compound & symmetry & theory & volume [Å³/atom] & experiment \\
\hline
zinc-blende indium nitride & - & DFT-PBEsol & 15.4 & InN (P63mc): volume = 15.39 Å³/atom (diffraction) \\
scandium niobate & #7 & DFT-PBEsol & 10.7 & - \\